Simulation summary

compound; symmetry; system; experiment; method; remark; result
BiAs; R3m; -; -; PET-OMAD-S (machine-learned potential); without LO-TO splitting; highest-frequency Γ mode without LO–TO splitting 149 1/cm
Zn3GeO4; R3m; +1% biaxial strain in the (0001) plane, other dimensions held; -; rev-vdW-DF2; -; "mean nearest-neighbour distance 2.002 Å; shortest center-to-vertex distance in the O coordination polyhedron 1.980 Å; longest O–neighbour distance in the first coordination sphere 2.055 Å"
ZrNbGeSi; R3m; -; -; PW91; -; "mean density of states in a window of roughly ±0.2 eV centred on EF 0.592 states/eV per atom; average electron speed at the Fermi level 3.541 10⁵ m/s"
NbMoS4; P-6m2; +1.5% uniaxial strain along [11-20], other dimensions held; -; GFN1-xTB (tight binding); -; "mean density of states in a window of roughly ±0.2 eV centred on EF 0.754 states/eV per atom; ΔE vs. the undeformed cell 1.632 meV/atom; uniaxial stress (tension positive) 1.860 GPa"
CoNiAl; I4mm; -; -; PET-OMat-S (machine-learned potential); without LO-TO splitting; highest-frequency Γ mode without LO–TO splitting 325 1/cm
Sb2STe2; -; 2D sheet, +1.5% biaxial strain in its plane; -; r2SCAN+D3(BJ); doubtful; CBM depth below vacuum 4.16 eV
LuSc2N3; Immm; +0.8% uniaxial strain along [001]; -; DFT-PBE; without LO-TO splitting; highest-frequency Γ mode without LO–TO splitting 537 1/cm
CoSe; P6_3/mmc; +0.5% uniaxial strain along [0001]; -; DFT-PBEsol; doubtful; average electron speed at the Fermi level 3.192 10⁵ m/s
HfSiO4; Fmmm; +2.4% biaxial strain in the (100) plane, other dimensions held; -; DFT (LDA); doubtful; hole effective mass (harmonic mean over directions) 1.661 m_e
Sn3PtSe8; P-1; on the lattice of Sn3PtS8; -; DFT (LDA); -; calculated band gap 0.00 eV
ordered Si1.5Ge0.5C; I-4m2; +1.6% uniaxial strain along [110]; -; vdW-DF; -; calculated band gap 0.00 eV
SnGe3Se2Te2; Pm; -; -; DFT (LDA); -; compression modulus 33 GPa
TaNbO5; I4mm; at 2 GPa; -; DFT-PBE; -; electron effective mass 0.40 m_e
ThGa2; I4_1/amd; -; band gap = 0 eV (Cc type, tetragonal, a metal, no gap); AM05; -; calculated band gap 0.00 eV
ZrSi2O6; C2; -; -; HSE06@PBE; -; calculated minimum direct band gap 7.095 eV
SD-Li2PNO2; -; -; -; DFT-r2SCAN; -; electron effective mass 0.58 m_e
TiO2; Fd-3m; -2.25% biaxial strain in the (110) plane; unstrained TiO2 (anatase, I41/amd): electron mass = 1 m_e (single crystal); DFT-PBEsol; -; electron effective mass 0.92 m_e
CuNiSeTe; Pmm2; -; -; LDA (VWN); -; mean density of states in a window of roughly ±0.4 eV centred on EF 0.859 states/eV per atom
ordered GeS0.5Se1.5; -; 2D sheet, on the lattice of Sn2SSe3; -; DFT-PBEsol; -; ionization energy 6.29 eV
HfRuWN3; I4mm; -; -; revPBE; doubtful: it includes the strain energy of another functional's geometry; formation enthalpy -0.13 eV per atom
AuZn; Pm-3m; on the lattice of CuZn; -; DFT-PBEsol; -; "mean density of states in a window of roughly ±0.2 eV centred on EF 0.205 states/eV per atom; average electron speed at the Fermi level 15.66 10⁵ m/s; Voigt–Reuss–Hill shear modulus 69.09 GPa; Hill-averaged Young's modulus 196.0 GPa; elastic stiffness c11 423.1 GPa; elastic stiffness c12 390.2 GPa"
MgInGe; F-43m; -; -; DFT-r2SCAN; -; mean atomic volume 24.2 A^3/atom
K2PO3F; Pnma; +1.2% uniaxial strain along [100]; -; DFT-PBEsol; -; "ΔE vs. the undeformed cell 0.155 meV/atom; uniaxial stress (tension positive) 0.473 GPa"
YScTa2O8; P2; -0.8% uniaxial strain along [010]; -; DFT-PBE; -; calculated band gap 4.21 eV
β-quartz SiO2; -; +1% uniaxial strain along [0001]; unstrained SiO2 (P42/mnm): optical gap = 8.75 eV (single crystal, 290 K, optical absorption threshold); HSE06@PBE; -; calculated minimum direct band gap 7.678 eV
orthorhombic PtSi; Pnma; -; -; PET-OMAD-S (machine-learned potential); -; compression modulus 188 GPa
ordered Si0.5Ge0.25Sn0.25; P-4m2; +2.4% biaxial strain in the (001) plane, other dimensions held; -; GFN1-xTB (tight binding); -; lowest Γ-point phonon frequency excluding acoustic modes (imaginary reported as negative) 57.60 1/cm
LaFeSi; P4/nmm; -1% uniaxial strain along [110]; -; DFT-r2SCAN; -; calculated band gap 0.00 eV
BiSbSe2Te; -; 2D sheet; -; DFT-PBEsol; -; lowest Γ-point phonon frequency excluding acoustic modes (imaginary reported as negative) 46.84 1/cm
NbW3Se6Te2; Pm; -1.6% uniaxial strain along [010]; -; PBE+D3(BJ); -; "ΔE vs. the undeformed cell 3.051 meV/atom; uniaxial stress (tension positive) -2.753 GPa"
CuAu-I ordered In0.5Ga0.5As; -; -; -; DFT (LDA); doubtful: it includes the strain energy of another functional's geometry; formation enthalpy -0.24 eV per atom
CaZn3O4; Amm2; +2% biaxial strain in the (010) plane; -; DFT (LDA); -; "ΔE vs. the undeformed cell 6.307 meV/atom; ⟨σ∥⟩ (tension positive) 3.865 GPa"